## scheelite-type SrMoO4 [I41/a]
GGA-PBE results
atomic volume: 15.2 Å3/atom
expt.: volume 14.71 Å³/atom (diffraction)